First-principles data

Calculations on SrBiO2Cl [Cmcm, no. 63] with HSE yield a theoretical smallest direct gap of 4.671 eV. In the lab, it shows a band gap of 3.5 eV (powder).
With HSE, we obtain for CuSbS2 [Pnma, no. 62] (under uniaxial strain of +1% in the [001] direction, other dimensions fixed) a theoretical smallest direct gap of 1.840 eV. Experiment gives unstrained CuSbS2 (Pnma) a smallest direct gap of 1.6 eV (300 K, optical absorption).